{"formula": "ordered In0.75Ga0.25Se", "sg": "No. 121", "xc": "MACE-MPA-0 (machine-learned potential)", "volume [Å^3/atom]": 28.3}
{"formula": "Ca2H6Os", "sg": "No. 225", "case": "+1% biaxial strain in the (110) plane", "xc": "MACE-MPA-0 (machine-learned potential)", "volume [Å^3/atom]": 10.8}
{"formula": "GeSi4Sn", "sg": "No. 44", "case": "-1.5% biaxial strain in the (001) plane", "xc": "GFN1-xTB (tight binding)", "volume [Å^3/atom]": 23.5}
{"formula": "CrMoN2", "sg": "No. 156", "xc": "SevenNet-0 (machine-learned potential)", "volume [Å^3/atom]": 9.7}
{"formula": "GeMg2O6Ti", "sg": "No. 146", "xc": "PET-OMat-S (machine-learned potential)", "volume [Å^3/atom]": 10.3}
{"formula": "magnesium monoxide (MgO)", "sg": "No. 225", "case": "-1.5% uniaxial strain along [111]", "xc": "rigid-ion Morse (force field)", "volume [Å^3/atom]": 9.5, "expt.": "unstrained MgO (Fm-3m): volume 9.34 Å³/atom (diffraction)"}
{"formula": "WVN2", "sg": "P4/mmm", "xc": "MACE-MPA-0 (machine-learned potential)", "volume [Å^3/atom]": 9.3}
{"formula": "AlAs2Ga2P", "sg": "No. 156", "case": "-1% biaxial strain in the (0001) plane", "xc": "GFN1-xTB (tight binding)", "volume [Å^3/atom]": 22.4}
{"formula": "Co5FePt6", "sg": "No. 65", "case": "-1.5% biaxial strain in the (001) plane", "xc": "PBE", "volume [Å^3/atom]": 13.3}
{"formula": "Pb3Se2Te", "sg": "No. 12", "case": "Immm order", "xc": "LDA", "volume [Å^3/atom]": 28.7}
{"formula": "Zn2Sn2GeO8", "sg": "C2/m", "xc": "TPSS", "volume [Å^3/atom]": 12.7}
{"formula": "FeMn", "sg": "No. 123", "case": "-4.5% biaxial strain in the (100) plane", "xc": "MEAM (force field)", "volume [Å^3/atom]": 11.6}